First-principles data

At the DFT-PBEsol level, orthorhombic FeMnNi2P2 in #31 shows a lattice constant a of 3.467 Å, a lattice constant b of 5.536 Å, a lattice constant c of 6.657 Å, a density of 7.540 g/cm³, a mean distance to the nearest neighbour of 2.192 Å and a shortest distance from Mn to its first shell of neighbours of 2.259 Å.
At the DFT-PBEsol level, orthorhombic F2Pb in #19 (keeping the SnF2 lattice) shows a mean electron effective mass of 0.72 electron masses.
According to MACE-MPA-0+D3(BJ) (machine-learned potential), beta-InSe in #194 (biaxial ε_∥ = +1.5%, (0001) plane) has a lowest optical phonon at the zone centre (negative if imaginary) of 16.98 cm⁻¹.
According to DFT-PBEsol, an atomically thin sheet of GaInS2 (keeping the InGaSe2 lattice) (remark: without LO-TO splitting) has a highest zone-center phonon frequency of 294 cm⁻¹.
At the DFT-PBE level, C49 TiSi2 in Cmcm (+1.5% biaxial strain in the (001) plane, other dimensions held) (remark: doubtful: the average over energy may be far from the value at the Fermi level itself, and can even change the other way) shows a density of states within about 0.2 eV of the Fermi level of 0.272 states/eV per atom.
At the DFT-PBEsol level, trigonal AlGa5P6 in #156 (uniaxially strained by +0.5% along [1-100]) (remark: doubtful) shows a mean electron effective mass of 0.17 electron masses.
At the DFT-PBE level, cubic Ag3Sb in #221 shows a calculated band gap of 0.00 eV. Measurements on Ag3Sb (phase not stated) find a band gap of 0 eV (metallic, no gap).
According to DFT (LDA), orthorhombic GeSiSn2 in #25 has a bulk modulus of 59 GPa.
According to DFT-PBEsol, orthorhombic Ge2NbSi6Ti2Zr in #21 (biaxially strained by +1.6% in the (010) plane, cell otherwise fixed) has a mean distance to the nearest neighbour of 2.594 Å, a shortest distance from Nb to its first shell of neighbours of 2.615 Å and a longest distance from Nb to its first shell of neighbours of 2.835 Å.
At the DFT-PBE level, rock-salt FNa (shear strain of +1.5% between the [001] and [110] directions) shows an energy relative to the unstrained cell of 0.247 meV/atom and a shear stress of 0.396 GPa.
According to DFT-PBEsol, a sheet of InS (on the lattice of InSe) has an electron affinity of 4.92 eV.
At the DFT (r2SCAN) level, rhombohedral MgSe2Zn in #166 shows a volume of 19.6 Å³ per atom.
According to vdW-DF-C09, CsCl-type AlIr (at a pressure of 2 GPa) has a volume of 13.4 Å³ per atom.
According to PET-MAD-S 1.6 (machine-learned potential), trigonal Al3In3N5P in #156 (biaxially strained by +1.5% in the (0001) plane, cell otherwise fixed) has an energy relative to the unstrained cell of 6.296 meV/atom and a mean in-plane stress, positive in tension of 4.495 GPa.
According to MS2, niccolite (AsNi) has a volume of 13.7 Å³ per atom. Experiment gives it a volume of 14.07 Å³/atom (diffraction).
At the DFT (LDA) level, hexagonal Cl2MoN2Ta in #187 (remark: doubtful: it includes the strain energy of another functional's geometry) shows a formation energy of -0.74 eV per atom.
According to DFT-PBE, Y2GeSiO7 in Cm (+1.5% uniaxial strain along [001]) has a volume of 14.0 Å³ per atom.
At the DFT-PBEsol level, CrS2 in Fd-3m shows a net magnetic moment of 0.67 μB per atom.
According to DFT (LDA), monoclinic Pb3Sb in #6 (remark: without LO-TO splitting) has a highest zone-center phonon frequency of 90 cm⁻¹.
At the DFT-PBEsol level, orthorhombic Co4Nb2TaTi in #38 (uniaxially strained by -0.8% along [001]) shows a lattice constant a of 4.159 Å, a lattice constant b of 6.554 Å, a lattice constant c of 7.825 Å, a density of 10.13 g/cm³, a mean distance to the nearest neighbour of 2.526 Å and a shortest distance from Ti to its first shell of neighbours of 2.509 Å.
According to DFT-PBEsol, orthorhombic Co4RuSi10 in #71 (biaxial ε_∥ = +1.5%, (001) plane) has a density of states within about 0.4 eV of the Fermi level of 0.425 states/eV per atom.
According to DFT-PBE, monoclinic Ni3Sb2Sn2 in #8 (biaxially strained by -2.4% in the (001) plane, cell otherwise fixed) has a density of states within about 0.2 eV of the Fermi level of 0.386 states/eV per atom.
At the non-SCC DFTB (tight binding) level, orthorhombic tridymite (O2Si) in #20 (under uniaxial strain of +1.5% in the [100] direction, other dimensions fixed) shows an energy relative to the unstrained cell of 0.596 meV/atom and a uniaxial stress, positive in tension of 0.925 GPa.
At the r2SCAN+SOC level, trigonal InN6Sc2Y3 in #156 shows a calculated smallest direct gap of 1.486 eV.
At the PET-OMat-S (machine-learned potential) level, trigonal AlInN2 in #156 (biaxially strained by +2% in the (11-20) plane, cell otherwise fixed) shows an energy relative to the unstrained cell of 11.64 meV/atom and a mean in-plane stress, positive in tension of 6.765 GPa.
At the DFT-PBE level, rhombohedral Al2GaInO6 in #146 shows a calculated smallest direct gap of 3.001 eV.
According to DFT (r2SCAN), Cr3Si-type AlNb3 (biaxial ε_∥ = -1%, (110) plane) has a density of states within about 0.2 eV of the Fermi level of 1.293 states/eV per atom and a mean in-plane stress, positive in tension of -1.486 GPa.
According to DFT-PBE, hexagonal Cu2NiTe3 in #187 (remark: doubtful) has a density of states within about 0.4 eV of the Fermi level of 0.664 states/eV per atom and a spin polarisation near the Fermi level of -4.88 %.
According to LAK, cubic Ag3Ta in #221 (uniaxially strained by -3% along [111]) has a density of states within about 0.2 eV of the Fermi level of 1.601 states/eV per atom.
According to rev-vdW-DF2, monoclinic Ge3SnTe4 in #6 (biaxial ε_∥ = +2%, (001) plane) has a longest distance from Te to its first shell of neighbours of 3.421 Å and a strain normal to the (001) plane of -0.674 %.
According to PET-OMat-S (machine-learned potential), trigonal Al2AsGaSb2 in #156 has a formation energy of -0.22 eV per atom.
At the DFT-PBE level, orthorhombic Hf2O8SiSn in #35 (biaxial ε_∥ = +0.75%, (010) plane) shows a volume of 11.6 Å³ per atom.